{"compound": "NaY2AgSe4", "space_group": "P2/m", "system": "neutral Se vacancy (next to 1 Ag, 2 Na and 3 Y), 32-atom cell, from the pure elements", "method": "DFT (r2SCAN)", "energy of formation [eV]": 3.5}
{"compound": "Nb₅W₄Al", "space_group": "P4/mmm, no. 123", "system": "neutral Al(W) defect (14-fold site), 40-atom cell", "method": "optPBE-vdW", "DOS within ~0.4 eV of E_F [states/eV per atom]": 0.682}
{"compound": "MgPtPdAg", "space_group": "Pmmm", "system": "neutral Pd-on-Mg antisite, 32-atom cell", "method": "DFT (PBEsol)", "DOS within ~0.4 eV of E_F [states/eV per atom]": 0.500}
{"compound": "Cu₂SnTe₃", "space_group": "Imm2, no. 44", "system": "Hg(Cu) defect, 1 in 10", "method": "DFT-LDA", "DOS within ~0.4 eV of E_F [states/eV per atom]": 0.319}
{"compound": "Ta₂MoS₅Se", "space_group": "Cm, no. 8", "method": "r2SCAN+D3(BJ)", "mean interlayer d-spacing [Å]": 6.128}
{"compound": "V₇Ni₆", "space_group": "R-3m, no. 166", "system": "Nb(V) defect (6-fold site), 1 in 28", "method": "DFT (PBEsol)", "DOS within ~0.4 eV of E_F [states/eV per atom]": 1.226}
{"compound": "Fe₃Ir₃Co₈", "space_group": "Cmmm, no. 65", "method": "DFT (r2SCAN)", "DOS within ~0.4 eV of E_F [states/eV per atom]": 0.733, "degree of spin polarisation around E_F [%]": -47.02, "maximum local spin moment [μB]": 3.124, "mixing enthalpy with respect to I4/mmm Ir₃Co₄ and I4/mmm Fe₃Co₄ [meV/atom]": -63.89}
{"compound": "Sr₂LaTaO₆", "space_group": "C2/m, no. 12", "method": "DFT (PBEsol)", "v_t (polycrystal) [km/s]": 2.716, "Debye temperature from elastic constants [K]": 368.3}
{"compound": "half-Heusler TiPdGe", "method": "hybrid DFT (HSE06)", "computed largest eigenvalue gap in the neighborhood of the Fermi level [eV]": 0.979, "computed energy gap between occupied and unoccupied states [eV]": 0.979}
{"compound": "4H-AgI", "system": "free-standing 2D crystal, 1 layer", "method": "r2SCAN+D3(BJ)", "cleaving energy [J/m²]": 0.2}
{"compound": "ordered Zr₁.₅Ti₀.₅CSn", "space_group": "P3m1, no. 156", "system": "neutral Sn(Ti) defect, 32-atom cell", "method": "DFT-LDA", "DOS within ~0.4 eV of E_F [states/eV per atom]": 0.426}
{"compound": "TiRu2Si", "space_group": "Fm-3m", "system": "(110) surface, 10.5 Å film", "method": "HISS", "workfunction [eV]": 4.2}
{"compound": "Ba₂Mg₆Sn₃(10-10) surface", "space_group": "P-62m, no. 189", "system": "15.1 Å film", "method": "HISS", "workfunction [eV]": 3.0}
{"compound": "FrAuI₂Cl(100) surface", "space_group": "I4/mmm, no. 139", "system": "4.1 Å film", "method": "DFT (r2SCAN)", "γ_surf [J/m²]": 0.1}
{"compound": "Ca₂Nb₃O₈", "space_group": "C2/m, no. 12", "system": "Ta(Nb) defect (site 2 of 2), 1 in 6", "method": "DFT (r2SCAN)", "remark": "doubtful", "ΔE_sub [eV]": -0.5}
{"compound": "YAuBi2", "space_group": "P4/nmm", "system": "(100) surface, 9.2 Å film", "method": "HSEsol", "workfunction [eV]": 4.0}
{"compound": "Ti₃ZnAl₂", "space_group": "P4/mmm, no. 123", "system": "Pb(Al) defect, 1 in 18", "method": "hybrid DFT (HSE06)", "ΔE_sub [eV]": 1.1}
{"compound": "Mn2Pt5Zn", "space_group": "Pbam", "system": "(100) surface, 13.6 Å film", "method": "hybrid DFT (HSE06)", "remark": "doubtful: it includes the strain energy of another functional's geometry", "γ_surf [J/m²]": 2.0}
{"compound": "RaCuB₂O₅", "space_group": "C2, no. 5", "system": "Al(Cu) defect, 12.5% Al", "method": "DD-r2SCANH", "remark": "doubtful: the cell's symmetry or starting geometry may have kept it from a lower structure", "computed largest eigenvalue gap in the neighborhood of the Fermi level [eV]": 3.159}
{"compound": "ScTi₂Co₃", "space_group": "P4/mmm, no. 123", "method": "r2SCAN+rVV10", "DOS within ~0.2 eV of E_F [states/eV per atom]": 0.391, "degree of spin polarisation around E_F [%]": 69.52, "maximum local spin moment [μB]": 1.333}
{"compound": "In6AlAs4Sb3", "space_group": "Cm", "system": "Pb substituting for In (site 3 of 6), 1 in 18", "method": "PBEsol+D3(BJ)", "computed energy gap between occupied and unoccupied states [eV]": 0.000}
{"compound": "4H-PbI₂", "system": "Bi(Pb) defect, 25% Bi", "method": "hybrid DFT (HSE06)", "remark": "doubtful: the run may have ended in a false, metastable or unconverged electronic or spin state", "computed largest eigenvalue gap in the neighborhood of the Fermi level [eV]": 1.658, "computed energy gap between occupied and unoccupied states [eV]": 0.000, "total spin moment m_s of the cell [μB]": 0.125, "maximum local spin moment [μB]": 0.075, "observed": "PbI2 (P63mc): band gap 2.54 eV (nanostructure, 6 nm, 4 K, band-edge exciton photoluminescence peak wavelength)"}
{"compound": "Ag₂In", "system": "(101) slab, about 8 Å thick ({610} on the underlying cubic axes), with Au for the outermost In", "method": "DFT (r2SCAN)", "workfunction [eV]": 4.4}
{"compound": "MnGaAl", "space_group": "P4₂/mmc, no. 131", "system": "neutral Hᵢ defect, 24-atom cell", "method": "DFT (r2SCAN)", "largest atomic shift in the host crystal [Å]": 0.162}
{"compound": "Y₆RuI₁₀", "space_group": "P-1, no. 2", "system": "neutral Yᵢ defect, 34-atom cell, from the pure elements", "method": "r2SCAN+D3(BJ)", "energy of formation [eV]": 0.5}
{"compound": "Ba4Sr2N3H3", "space_group": "C2/m", "method": "PET-OMAD-S (machine-learned potential)", "mean atomic volume [Å^3/atom]": 21}
{"compound": "LiFeTi₂O₆", "space_group": "R3, no. 146", "method": "DFT (r2SCAN)", "remark": "not the ground state", "stiffness matrix element C33 [GPa]": 264.4, "stiffness matrix element C44 [GPa]": 65.51, "maximum local spin moment [μB]": 4.017, "VRH Poisson's ratio": 0.290, "isotropic aggregate V_P [km/s]": 7.996, "v_t (polycrystal) [km/s]": 4.351}
{"compound": "Cd8SeTe7", "space_group": "R3m", "method": "hybrid DFT (HSE06)", "a-axis length [Å]": 4.606, "lattice parameter c [Å]": 90.19}
{"compound": "Ru₄Ag₂CuNi₅", "space_group": "Cm, no. 8", "method": "DFT (PBEsol)", "ρ [g cm⁻³]": 10.66, "average nearest-neighbor distance [Å]": 2.508, "a-axis length [Å]": 5.104, "b lattice parameter [Å]": 8.606, "lattice parameter c [Å]": 7.046, "conventional unit cell angle β [deg]": 100.4}
{"compound": "GaAl₄BP₆", "space_group": "P1, no. 1", "system": "Pb(Al) defect (site 2 of 4), 1 in 8", "method": "hybrid DFT (HSE06)", "computed largest eigenvalue gap in the neighborhood of the Fermi level [eV]": 0.802, "computed energy gap between occupied and unoccupied states [eV]": 0.000}
{"compound": "NiGaAlO4", "space_group": "Imma", "system": "In substituting for Ga, 1 in 4", "method": "DFT (r2SCAN)", "remark": "not the ground state", "a-axis length [Å]": 5.755, "b lattice parameter [Å]": 5.827, "lattice parameter c [Å]": 8.277, "mean dopant–neighbour distance over the 4 closest atoms [Å]": 2.027, "ΔV_atom/V_atom [%]": 2.966}
{"compound": "Ta₂Nb₂CrN₅(110) surface", "space_group": "I4mm, no. 107", "system": "6.5 Å film", "method": "DFT (PBEsol)", "remark": "not the ground state", "degree of spin polarisation around E_F [%]": -2.51, "maximum local spin moment [μB]": 2.566}